DFT results

Ag₃SO₄F [#215] | DD-RSH-CAM | calculated band gap: 4.80 eV
Cd₃ZnS₃Te [#156] | BEEF-vdW | bulk elastic modulus: 45 GPa
YSbOS₂ [#129] | r2SCAN+rVV10 (remark: doubtful: it includes the strain energy of another functional's geometry) | E_f: -1.97 eV per atom
OsSbS [#14] | DFT (PBEsol) | bulk elastic modulus: 167 GPa
Pb₅SeTe₄ [#12] | PET-OMat-S (machine-learned potential) | volume per atom: 34.3 Å3/atom
WPd₂Ag [#123], +1.5% biaxial strain in the (001) plane | HSE06 hybrid DFT | calculated band gap: 0.00 eV
Nb4VN5 [Amm2] | vdW-DF-cx | volume per atom: 10.3 Å3/atom
Nb₃RuMo₄ [#123] | DFT (PBEsol) | bulk elastic modulus: 245 GPa
Li₂PbGeS₃Se [#8], -1% biaxial strain in the (010) plane | DFT (PBEsol) | volume per atom: 20.7 Å3/atom
Lu₃Se₂SF₃ [#155] | PET-MAD-S 1.6+D3(BJ) (machine-learned potential) | volume per atom: 16.7 Å3/atom
2H-cuprous aluminate, +1.6% biaxial strain in the (10-10) plane | HSE06 hybrid DFT (remark: without LO-TO splitting) | top zone-centre optical mode: 849 cm⁻¹ [expt.: unstrained CuAlO2 (delafossite 3R, R-3m): highest zone-centre phonon 773 cm⁻¹ (powder, 300 K, Raman spectroscopy)]
CaRh2GaSi [I4mm] | rMS-RPBEl | volume per atom: 17.6 Å3/atom